DFT results

4H-SiC, doped with 10^18.5 cm⁻³ Ga, grown at 1525 °C with anion share 0.8 and 10^0 bar of hydrogen by VASP (PBEsol with hybrid band edges) (remark: hydrogen from H2 or its compound with the anion, whichever gives it the lower chemical potential; in holes, at the solubility limit) -> log10 doping limit (cm⁻³) 15.02
AuBa2Ge [Imma, orthorhombic] by GGA-PBE -> mass per unit volume 6.66 g/cm³, signed distance to the hull of all other phases (positive above) 17 meV per atom, E_coh per atom 3.30 eV/atom, total density of states (TDOS) at EF 0.60 per eV per atom
Ba2P7Cl [P2_1/m, monoclinic] by HSE -> calculated Eg^dir 2.51 eV
AuCuCs2S2 [C2/m, monoclinic], (110) surface plane by r2SCAN+rVV10 -> ionization potential (IP) 2.95 eV
Eu2TeF2 [I4/mmm, tetragonal] by BEEF-vdW -> max. atomic moment 6.77 μ_B, spontaneous magnetization 1.39 T, energy gain of the FM state over the most stable alternative spin configuration 4 meV per magnetic atom
3C-GaN (thickness 10 µm, doping 2e16 cm⁻³) by GGA-PBEsol -> excess energy over the binary phases 6.5 meV per atom
MoS2 grown at 800 °C with anion share 0.7, incorporating 50% WS2 and 10^19.7 niobium atoms per cm³ by VASP (PBEsol with hybrid band edges) -> log10 of the p-type carrier density in 1/cm³ 18.53, acceptor depth 0.182 eV, log10 dopant solubility [cm^-3] 20.38, dopant supersaturation -0.346 eV
Be2Li4CO2 [R-3m, rhombohedral] by r²SCAN -> net magnetization 0.00 Bohr magnetons per atom
C in Al32In4N36 by VASP (PBE+U) -> trap energy measured from the top of the valence band 1.570 eV, activation energy for hole capture 0.608 eV, decimal logarithm of the coefficient of hole capture -10.5 cm³/s, temperature of the DLTS peak maximum 827 K
Y2Zr2Cu7Al4 [Cmm2] by r²SCAN -> formation energy from the elements -0.37 eV/atom
In2O3: In2O3 with 1 N, 2 O and 1 H added, structure e0184d by our DFT code (PBEsol) -> energy referenced to the starting point 0.04 eV
Bi2IrHf4Na [I4/mcm, tetragonal] by r²SCAN -> net magnetization 0.00 Bohr magnetons per atom
BaAsS3 [C2/m] by r2SCAN+rVV10 -> V/N 26.1 Å^3/atom
Pt2ErSi2 [I4/mmm, tetragonal], (100) surface plane by r²SCAN -> work function Φ 4.57 eV
ThNF (thorium nitride fluoride) [R-3m, rhombohedral] by HSE -> calculated Eg^dir 3.27 eV, mass per unit volume 9.40 g/cm³, signed distance to the hull of all other phases (positive above) -129 meV per atom; vs experiment: band gap = 3.0 eV (approximate experimental value)
Dy2GeMoO8 [I-4m2, tetragonal] by r²SCAN -> V/N 13.7 Å^3/atom